{"compound": "monoclinic CsLuCuSe3", "space_group": "P2_1/m", "method": "r2SCAN+rVV10", "ΔE_f [eV per atom]": -1.36}
{"compound": "tetragonal TiRh3Al2", "space_group": "P4/mmm", "method": "r2SCAN meta-GGA", "real relative permittivity (n² − k²) at 633 nm": 4.2, "imaginary dielectric function ε_2(633 nm)": 14}
{"compound": "Ba3Bi2WO9", "space_group": "P-3c1", "method": "r2SCAN shifted to the HSE06 gap", "direct absorption onset at α = 1 μm⁻¹ [eV]": 2.96, "calculated absorption threshold measured from the band-gap energy [eV]": 0.21, "direct absorption onset at α = 10 μm⁻¹ [eV]": 3.11, "589 nm absorption coefficient due to k-conserving transitions [per μm]": 0.00, "η_max of an ideal 0.5 μm thick solar cell (direct transitions only) [%]": 5.5}
{"compound": "monoclinic K2SmTmTe4", "space_group": "P2/m", "method": "r2SCAN+rVV10", "closest Tm–Te contact distance [Å]": 3.06, "closest Sm–Te contact distance [Å]": 3.13, "closest K–Te contact distance [Å]": 3.45}
{"compound": "cubic MoMn5", "space_group": "F-43m", "method": "r2SCAN meta-GGA", "electron occupation of the 4d subshell per molybdenum atom": 5.5, "E_F-referenced center of mass of the occupied Mo 4d partial DOS [eV]": -2.41, "electron occupation of the 3d subshell per manganese atom": 5.8, "E_F-referenced center of mass of the occupied Mn 3d partial DOS [eV]": -2.55}
{"compound": "monoclinic TiNbO4", "space_group": "C2/m", "method": "HSE06 hybrid DFT", "calculated bandgap energy [eV]": 1.48}
{"compound": "trigonal Pb2EuS3", "space_group": "P-3m1", "method": "r2SCAN+rVV10", "electron occupation of the 3p subshell per sulfur atom": 4.7, "E_F-referenced center of mass of the occupied S 3p partial DOS [eV]": -3.89}
{"compound": "monoclinic La7Mg3Rh2", "space_group": "Cm", "method": "r2SCAN meta-GGA", "plasma energy ħω_p [eV]": 1.09, "RMS Fermi velocity [×10⁵ m/s]": 1.26, "figure of merit ρ_0λ [×10⁻¹⁶ Ω m²]": 57.0, "minimum plasma energy ħω_p [eV]": 1.07, "maximum plasma frequency [eV]": 1.11, "ρλ product along the best axis [×10⁻¹⁶ Ω m²]": 55.0}
{"compound": "tetragonal CaMoO4", "space_group": "I4_1/amd", "method": "HSE06 hybrid DFT", "calculated bandgap energy [eV]": 5.28, "experiment": "CaMoO4 (tetragonal scheelite, I41/a): band gap = 4.5 eV (single crystal, optical absorption)"}
{"compound": "triclinic LiSrP3O9", "space_group": "P-1", "method": "r2SCAN meta-GGA", "principal EFG component V_zz at the Li site [×10²¹ V/m²]": -0.086, "η of the EFG at Li": 0.66, "abs(C_Q) for Li [MHz]": 0.083, "highest Li NQR frequency [MHz]": 0.044, "principal EFG component V_zz at the Sr site [×10²¹ V/m²]": 7.58, "η of the EFG at Sr": 0.22}
{"compound": "tetragonal MgCu5In2", "space_group": "P4/mmm", "method": "r2SCAN meta-GGA", "electronic DOS at the Fermi energy [per eV per atom]": 0.24}
{"compound": "monoclinic Cu8Zn2Ga", "space_group": "C2/m", "method": "r2SCAN meta-GGA", "hyperbolic bandwidth [eV]": 0.00, "mean imaginary dielectric constant ε₂ due to interband transitions at wavelengths of 800 to 2500 nm": 20}
{"compound": "AuZn2", "space_group": "Pnma", "method": "r2SCAN meta-GGA", "closest Au–Zn contact distance [Å]": 2.65, "distance between nearest zinc atoms [Å]": 2.71}
{"compound": "Mg3Ag2Zn9", "space_group": "Immm", "method": "r2SCAN meta-GGA", "R(450 nm) [%]": 74, "R(550 nm) [%]": 78, "R(633 nm) [%]": 78, "R(650 nm) [%]": 78}
{"compound": "rhombohedral Zn2SeS", "space_group": "R3m", "method": "r2SCAN meta-GGA", "bandgap (r2SCAN, SOC not included) [eV]": 2.03}
{"compound": "Tl3BO3", "space_group": "P63/m", "method": "GW (G0W0 from r2SCAN)", "calculated bandgap energy [eV]": 2.51}
{"compound": "orthorhombic SrMn3(AsO4)3", "space_group": "Imma", "method": "r2SCAN+U", "distance to the convex hull [meV/atom]": 0.0, "ρ [g/cm³]": 4.35}
{"compound": "orthorhombic Ni6SnSb", "space_group": "Pmm2", "method": "r2SCAN meta-GGA", "electron occupation of the 5s subshell per antimony atom": 1.6, "E_F-referenced center of mass of the occupied Sb 5s partial DOS [eV]": -11.16, "electron occupation of the 5p subshell per antimony atom": 3.6, "E_F-referenced center of mass of the occupied Sb 5p partial DOS [eV]": -5.28}
{"compound": "Cs2PdH6", "space_group": "Fm-3m", "method": "r2SCAN meta-GGA", "ΔE_f [eV per atom]": -0.29}
{"compound": "orthorhombic Hg2IBr3", "space_group": "Pmm2", "method": "r2SCAN+rVV10 shifted to the HSE06 gap", "n(0)": 2.20, "high-frequency relative permittivity": 4.83, "refractive index at 589 nm": 2.43, "long-wavelength refractive-index anisotropy": 0.086, "birefringence value (Δn) at λ = 589 nm": 0.164, "direct absorption onset at α = 1 μm⁻¹ [eV]": 2.14}
{"compound": "HfVF6", "space_group": "Fm-3m", "method": "r2SCAN+U", "n-type DOS effective mass [m₀]": 1.3, "effective density of states in the conduction band at 300 K [cm⁻³]": 3.5e+19, "splitting between the lowest CB and the next like-spin CB [eV]": 0.00, "hole effective mass m_p* [m₀]": 15, "density of states effective mass of holes [m₀]": 18, "N_v at 300 K [cm⁻³]": 1.9e+21}
{"compound": "tetragonal BaSm2FeS5", "space_group": "I4/mcm", "method": "r2SCAN meta-GGA", "elastic shear modulus [GPa]": 38.9, "elastic modulus [GPa]": 98.3, "ν": 0.26, "ρ [g/cm³]": 5.30, "hydrostatic bulk modulus [GPa]": 69.0, "elastic anisotropy (universal index)": 0.06}
{"compound": "tetragonal Sc3Ru2Ir", "space_group": "P4/mmm", "method": "r2SCAN meta-GGA", "bulk modulus B [GPa]": 161}
{"compound": "monoclinic Ti2TaO6", "space_group": "C2/m", "method": "HSE06 hybrid DFT", "maximum absolute site-projected moment within Ti spheres [Bohr magnetons]": 0.33}
{"compound": "orthorhombic Sr3Pd2Au2Ge4", "space_group": "Immm", "method": "r2SCAN meta-GGA", "volume-normalised absorption cross-section of a small spherical particle in water over 400–700 nm [μm²/μm³]": 27, "volume-normalised absorption cross-section of a small spherical particle in water over 700–1350 nm [μm²/μm³]": 8.1}
{"compound": "tetragonal Gd2VZnAs2O2", "space_group": "P-4m2", "method": "r2SCAN meta-GGA", "CIE 1976 lightness": 58, "color coordinate a*": 1, "yellowness (b*)": -8, "chroma in the CIE L*a*b* colour space": 8}
{"compound": "monoclinic TiNi6Zn5", "space_group": "P2/m", "method": "r2SCAN meta-GGA", "calculated bandgap energy [eV]": 0.00}
{"compound": "HeAs2O3", "space_group": "Fd-3m", "method": "r2SCAN+rVV10", "n-type DOS effective mass [m₀]": 1.9, "effective density of states in the conduction band at 300 K [cm⁻³]": 6.5e+19, "E_CB2 − E_CB1 [eV]": 0.00, "hole effective mass m_p* [m₀]": 8.5, "density of states effective mass of holes [m₀]": 18, "N_v at 300 K [cm⁻³]": 1.9e+21}
{"compound": "orthorhombic Mg6NiCu", "space_group": "Amm2", "method": "r2SCAN meta-GGA", "hyperbolic bandwidth [eV]": 0.00, "mean imaginary dielectric constant ε₂ due to interband transitions at wavelengths of 800 to 2500 nm": 43}
{"compound": "half-Heusler DyPtBi", "method": "r2SCAN meta-GGA", "real relative permittivity (n² − k²) at 633 nm": 18, "imaginary dielectric function ε_2(633 nm)": 20}
{"compound": "Ca2Zn3Ge", "space_group": "Fmmm", "method": "r2SCAN meta-GGA", "principal EFG component V_zz at the Ge site [×10²¹ V/m²]": 3.80, "η of the EFG at Ge": 0.08, "abs(C_Q) for Ge [MHz]": 18.0, "highest Ge NQR frequency [MHz]": 3.00}
{"compound": "rhombohedral Pa2O4S", "space_group": "R-3m", "method": "r2SCAN meta-GGA", "average QTAIM charge of Pa [e]": 2.92, "average QTAIM charge of O [e]": -1.19, "average QTAIM charge of S [e]": -1.10}